Computed values

DFT (PBEsol) gives ZrNbN2 (C2/m) a DOS within ~0.4 eV of EF of 0.353 states/eV per atom.

DFT (r2SCAN) gives cubic Hg1 Zr3 (Pm-3n) a DOS within ~0.4 eV of EF of 0.699 states/eV per atom.

DFT (r2SCAN) gives hexagonal Ni2 S1 Se1 (P-6m2) a DOS within ~0.4 eV of EF of 0.689 states/eV per atom.

WC predicts that hexagonal B1 Cd1 (P6_3/mmc) (remark: doubtful) has a DOS within ~0.4 eV of EF of 0.281 states/eV per atom.

LAK gives trigonal Al4 As4 Bi1 In2 P1 (P3m1) (superlattice period 1 + 1) a DOS within ~0.4 eV of EF of 0.133 states/eV per atom.

DFT (r2SCAN) predicts that rhombohedral C2 Co3 Ni3 Zn2 (R-3m) (superlattice period 1 + 1) has a DOS within ~0.4 eV of EF of 0.678 states/eV per atom.

rSCAN gives MnP-type PdSi (Pnma) a DOS within ~0.4 eV of EF of 0.250 states/eV per atom.

DFT (LDA) gives trigonal Hf1 S1 Se1 Te2 Zr1 (P3m1) (superlattice period 2 + 2) a DOS within ~0.4 eV of EF of 0.259 states/eV per atom.

DFT (PBEsol) gives trigonal Ni7 Si2 Sn2 (P3m1) (superlattice period 2 + 2) a DOS within ~0.4 eV of EF of 0.599 states/eV per atom.

DFT (LDA) predicts that orthorhombic Al1 Co1 Pt1 Ti1 (Pmmm) (remark: doubtful: the average over energy may be far from the value at the Fermi level itself, and can even change the other way) has a DOS within ~0.4 eV of EF of 1.010 states/eV per atom.

WC predicts that cubic Al (Fm-3m) has a DOS within ~0.4 eV of EF of 0.385 states/eV per atom, a directionally averaged bare plasma frequency of 12.42 eV and a product of resistivity and electron mean free path, averaged over directions of 5.032 10⁻¹⁶ Ω m². Measurements on it find a plasma energy of 15.3 eV (Drude fit to optical data) and a product of resistivity and mean free path of 7.6 10⁻¹⁶ Ω m² (single crystal, by Fuchs' model, residual resistivity against thickness).

DFT (LDA) predicts that orthorhombic C1 Cr4 N3 (Cmmm) (remark: not the ground state) has a DOS within ~0.4 eV of EF of 0.949 states/eV per atom, a spin polarization P close to the Fermi level of 35.69 % and a maximum site-projected spin moment of 1.555 μB.